Calculations on Li3CoO4 (lithium cobalt oxide) (#65) (keeping the Li3IrO4 lattice) with r2SCAN yield a max. atomic spin moment ms of 1.373 μ_B.

Calculations on open-framework elemental silicon (Si24) (#63) ((010) biaxial strain, ε = +0.5%) with PBEsol yield a softest optical mode frequency at q = 0 (negative if unstable) of 56.11 cm^-1.

Calculations on Mg4NbS5 (I4/m) with r2SCAN yield a V/N of 17.3 A^3/atom.

Calculations on Cs3AuBr2 (cesium gold bromide) (#139) (keeping the Cs3AuI2 lattice) with r2SCAN yield a calculated E_gap of 3.22 eV.

With HSE06, we obtain for intermetallic Y2Ni2Ga (#71) a mean density of states in a window of roughly ±0.2 eV centred on EF of 0.437 states/eV per atom.

Calculations on Pd5SnAs (palladium tin arsenide) (#123) with r2SCAN+D3(BJ)-ATM yield a mean density of states in a window of roughly ±0.2 eV centred on EF of 0.479 states/eV per atom.

With LDA, we obtain for YGaCO (#166) a formation enthalpy of -1.49 eV atom⁻¹.

Calculations on CsHgInI6 (cesium mercury indium iodide) (#149) with PET-MAD-S 1.6 (machine-learned potential) yield an arithmetic mean of the Voigt and Reuss shear moduli of 3.20 GPa, a VRH Young's modulus of 8.81 GPa, an elastic stiffness coefficient c11 of 19.94 GPa, an elastic stiffness coefficient c12 of 11.91 GPa, an elastic stiffness coefficient c13 of 7.55 GPa and an elastic stiffness coefficient c33 of 16.31 GPa.

With r2SCAN, we obtain for beta-trisilicon tetranitride (#176) (under 3 GPa pressure) (remark: without LO-TO splitting) a maximum zone-center phonon frequency (no LO-TO splitting) of 1083 cm^-1. Experiment gives Si3N4 (beta, P63/m) at ambient pressure a highest zone-centre phonon of 1045 cm⁻¹ (ceramic, 300 K, micro-Raman).

With PBEsol, we obtain for La5YO9 (P3m1) a V/N of 15.5 A^3/atom.

Calculations on Sr3As2O8 (#166) with r2SCAN (remark: doubtful: two programs disagree under PBEsol) yield a calculated E_gap of 5.03 eV.

Calculations on ZrPtS2Se2 (#164) with rVV10 yield a V/N of 22.9 A^3/atom.

With r2SCAN+D3(BJ)-ATM, we obtain for Cd3Mg3S2Se4 (P3m1) a V/N of 26.0 A^3/atom.

With PBE0, we obtain for moly disulfide (#160) (keeping the MoSe2 lattice) a calculated smallest valence-to-conduction band gap at the same k-point of 2.303 eV.

With r2SCAN, we obtain for LiCa4Al3N6 (lithium calcium aluminum nitride) (#229) a formation enthalpy of -0.57 eV atom⁻¹.

With PBEsol, we obtain for SrZrO3 (Pnma) (+1% biaxial strain in the (001) plane) a static εr of 40.5. Measurements on unstrained SrZrO3 (Pnma) find a static permittivity of 30 (ceramic, at 11 GHz).

With PET-OMAD-S (machine-learned potential), we obtain for TlRbBi2S4 (thallium rubidium bismuth sulfide) (#5) (keeping the CsRbBi2S4 lattice) (remark: without LO-TO splitting) a maximum zone-center phonon frequency (no LO-TO splitting) of 290 cm^-1.

With DD-PBE0, we obtain for K5H4Cl (Immm) a calculated smallest valence-to-conduction band gap at the same k-point of 6.563 eV.

With r2SCAN, we obtain for PbMgSnHgTe4 (#10) a mean density of states in a window of roughly ±0.4 eV centred on EF of 0.294 states/eV per atom and a largest normal-mode wavenumber at the simulation cell's Brillouin-zone center of 187.7 cm^-1.

Calculations on Ba4Si3O10 (#139) with MACE-MPA-0 (machine-learned potential) yield a softest optical mode frequency at q = 0 (negative if unstable) of -270.0 cm^-1.

Calculations on palladium ditelluride (#58) with r2SCAN yield a V/N of 25.9 A^3/atom. In the lab, PdTe2 (P-3m1) shows a volume of 23.90 Å³/atom (113 K, diffraction).

With HSE12s, we obtain for TiCoAg (I4mm) (remark: doubtful: differences from other cells or methods may come from unequal k-meshes, smearings or other settings; without LO-TO splitting) a maximum zone-center phonon frequency (no LO-TO splitting) of 271 cm^-1.

With vdW-DF3-opt1, we obtain for ordered Ta0.5Nb0.5Pd (#99) a V/N of 16.3 A^3/atom.

With PBEsol, we obtain for K4BeP2 (potassium beryllium phosphide) (#166) a lattice parameter a of 5.489 Å, a length of lattice vector c of 24.93 Å, a D_calc of 1.742 g/cm³ and a ⟨dNN⟩ of 2.711 Å. Experimentally, K4BeP2 (R-3m) has a = 5.588, c = 25.132 Å.